DFT results

Ti₂AlC MAX phase (P6₃/mmc, hexagonal) (under an applied pressure of 3 GPa) was studied in PBEsol, where its volume per atom equals 13.4 Å³ per atom. Within PET-OMat-S+D3(BJ) (machine-learned potential), AlAsO₄ (I4̄, tetragonal) is found to have a volume per atom of 16.1 Å³ per atom. In the lab, AlAsO4 (P3121) shows a volume of 13.66 Å³/atom (diffraction). Within PBEsol+D3, CdHgTe2 (P3m1) (-3% uniaxial strain along [11-20]) is found to have a volume per atom of 32.4 Å³ per atom. Within PBEsol, MgCu2-type ZrV₂ is found to have a volume per atom of 15.9 Å³ per atom. When ZrV2 (Fd-3m) is measured, the volume is 17.15 Å³/atom (diffraction). GeSiO₄ (Cm, monoclinic) (under biaxial strain of -3% in the (100) plane) was studied in PBE, where its volume per atom equals 18.5 Å³ per atom. the sodium bismuth selenide NaBiSe₂ (P4/mmm, tetragonal) was studied in PBEsol, where its volume per atom equals 25.3 Å³ per atom. Within PBEsol, HfZrCSe (R3m, rhombohedral) is found to have a volume per atom of 15.9 Å³ per atom. Ti₂VCN₂ (P3̄m1, trigonal) (+0.8% strain applied along the [0001] axis) was studied in PBE (remark: doubtful), where its volume per atom equals 9.5 Å³ per atom. Within PBEsol, MgCu2-type HfMo₂ (+1% strain applied along the [110] axis) is found to have a volume per atom of 17.6 Å³ per atom. In experiments on unstrained HfMo2 (Fd-3m), the volume is 17.90 Å³/atom (diffraction). TiSiC₂ (R3m, rhombohedral) was studied in PET-OMat-S+D3(BJ) (machine-learned potential), where its volume per atom equals 11.6 Å³ per atom. Within LDA, cubic Ag₂O (Pn3̄m, cubic) is found to have a volume per atom of 16.6 Å³ per atom. Experiment gives it a volume of 17.50 Å³/atom (diffraction). Within PBEsol, H4MgO2Cl2 (C2/m) is found to have a volume per atom of 12.4 Å³ per atom. In experiments on H4MgO2Cl2 (C2/m), the volume is 12.65 Å³/atom (298 K, diffraction). Within PET-OMat-S (machine-learned potential), intermetallic IrRh₂Al₃ (C2/m, monoclinic) is found to have a volume per atom of 13.6 Å³ per atom. Within PET-MAD-S 1.6 (machine-learned potential), K₂Ag₂SeTe (P4mm, tetragonal) is found to have a volume per atom of 28.2 Å³ per atom. Within PBE+rVV10L, the hafnium chromium nitride Hf₂CrN₃ (P3̄m1, trigonal) (under biaxial strain of +4.5% in the (0001) plane) is found to have a volume per atom of 11.1 Å³ per atom. Within PBE, GaAlBN₃ (P3m1, trigonal) (under an applied pressure of 12 GPa) is found to have a volume per atom of 9.0 Å³ per atom. FeZn13 (C2/m) (-2% biaxial strain in the (001) plane) was studied in MACE-MPA-0 (machine-learned potential), where its volume per atom equals 14.3 Å³ per atom. As measured, unstrained FeZn13 (C2/m) has a volume of 14.66 Å³/atom (293 K, diffraction). Within PBEsol, Au₆BSi₂ (P6̄2m, hexagonal) is found to have a volume per atom of 16.1 Å³ per atom. the tungsten sulfide WS₃ (P6/mmm, hexagonal) (under an applied pressure of 4 GPa) was studied in PBEsol, where its volume per atom equals 26.0 Å³ per atom. Within PET-MAD-S 1.6+D3(BJ) (machine-learned potential), WMo3Se8 (Imm2) (+1.6% biaxial strain in the (010) plane) is found to have a volume per atom of 21.3 Å³ per atom. the lanthanum manganese titanium oxide La₂MnTiO₆ (P4/mmm, tetragonal) was studied in CHGNet 0.3.0 (machine-learned potential), where its volume per atom equals 12.6 Å³ per atom. Within vdW-DF, HfZrO4 (P-4m2) (at 9 GPa) is found to have a volume per atom of 11.3 Å³ per atom. the scandium indium nitride ScInN₂ (R3̄m, rhombohedral) (under biaxial strain of -1.2% in the (0001) plane) was studied in PBEsol, where its volume per atom equals 11.7 Å³ per atom. Within SevenNet-l3i5 (machine-learned potential), Pb4S3Se (Cmmm) is found to have a volume per atom of 27.8 Å³ per atom. Within PBEsol, the strontium calcium copper oxide SrCaCu₂O₄ (P4/mmm, tetragonal) (under biaxial strain of -0.5% in the (001) plane) is found to have a volume per atom of 12.1 Å³ per atom. Cd₆S₃SeTe₂ (P3m1, trigonal) (+1.5% strain applied along the [112̄0] axis) was studied in PBEsol, where its volume per atom equals 28.4 Å³ per atom. intermetallic YHf₂Ta (Pmm2, orthorhombic) (under biaxial strain of -2.4% in the (001) plane) was studied in PET-OMat-S (machine-learned potential), where its volume per atom equals 22.7 Å³ per atom. Within LAK, face-centered cubic Pt (under an applied pressure of 4 GPa) is found to have a volume per atom of 15.8 Å³ per atom. When Pt (Fm-3m) at ambient pressure is measured, the volume is 15.08 Å³/atom (diffraction). Within PET-OMat-S (machine-learned potential), Sn₂GeSi (Pmm2, orthorhombic) (under biaxial strain of +0.5% in the (001) plane) is found to have a volume per atom of 29.0 Å³ per atom. Within GFN1-xTB (tight binding), Ge3C (P-4m2) (+1.2% biaxial strain in the (110) plane) is found to have a volume per atom of 18.3 Å³ per atom. Within MACE-MPA-0+D3(BJ) (machine-learned potential), the potassium platinum nickel hydride K₄PtNiH₄ (P4/mmm, tetragonal) (-1% strain applied along the [110] axis) is found to have a volume per atom of 19.5 Å³ per atom. the indium aluminum nitride InAlN₂ (P3m1, trigonal) (under biaxial strain of -0.5% in the (0001) plane) was studied in PBEsol, where its volume per atom equals 12.8 Å³ per atom.